| crystal | space group | system | theory | remark | result | measured |
|---|---|---|---|---|---|---|
| C₅H₁₀N₁₀S₂ | P-1, no. 2 | - | HSE06+D3(BJ) | without LO-TO splitting | highest Γ-point phonon frequency 3177 cm^-1 | - |
| CePt2Zn3 | P6/mmm | -3% biaxial strain in the (0001) plane, other dimensions held | PBEsol+SOC | - | magnetic moment per atom 0.0 μ_B/atom | - |
| pyrite-type stannic oxide | - | - | HSE06 | - | volume per atom 11 A^3/atom | SnO2 (P42/mnm): volume 11.91 Å³/atom (diffraction) |
| CH₈N₄O₄Te | P-1, no. 2 | +2% (100) biaxial strain | HSE06+D3(BJ) | - | me* 0.98 m0 | - |
| Rb3TcO4 | I-42m | +1% uniaxial strain along [100] | r²SCAN | - | E(ε) − E(0) 0.298 meV per atom; σ (uniaxial, tension positive) 0.496 GPa | - |
| La₂GaAl₂Pb | P-6m2, no. 187 | - | HSE06 | - | density of electronic states g(E) within roughly 0.2 eV on either side of the Fermi level 0.341 states/eV per atom | - |
| ScIrCoGe | F-43m, no. 216 | - | r²SCAN | - | density of electronic states g(E) within roughly 0.2 eV on either side of the Fermi level 0.295 states/eV per atom; average vF 5.241 10⁵ m/s; spin polarisation of the electronic states near the Fermi level 79.46 %; G_VRH 63.85 GPa; Young's modulus (Voigt–Reuss–Hill average) 170.7 GPa; elastic stiffness coefficient c11 237.3 GPa | - |
| Ruddlesden-Popper Sr₂MoO₄ | - | under uniaxial strain of +1% in the [001] direction | CHGNet 0.3.0 (machine-learned potential) | - | E(ε) − E(0) 0.535 meV per atom; σ (uniaxial, tension positive) 1.172 GPa | - |
| Pb₅SnS₅Te | P3m1, no. 156 | (0001) biaxial strain, ε∥ = -1.5%, ε⊥ = 0 | OFR2 | - | density of electronic states g(E) within roughly 0.4 eV on either side of the Fermi level 0.061 states/eV per atom | - |
| Bi₆S₂Te₇ | C2/m, no. 12 | - | MACE-MPA-0+D3(BJ) (machine-learned potential) | - | bulk modulus K 37 GPa | - |
| ordered Ba₀.₅Ca₀.₅Mn₂Bi₂ | Pm, no. 6 | - | PBEsol | not the ground state | lattice constant a 7.730 angstrom; cell parameter along the b axis 4.124 angstrom; unit-cell edge length c 7.937 angstrom; D_calc 8.127 g/cc; mean nearest-neighbour (NN) spacing 2.844 angstrom; angle between the a and c axes of the conventional cell 95.24 ° | - |
| CrTe₅ | Cmmm, no. 65 | - | LDA | - | calculated band-gap energy 0.0 eV | - |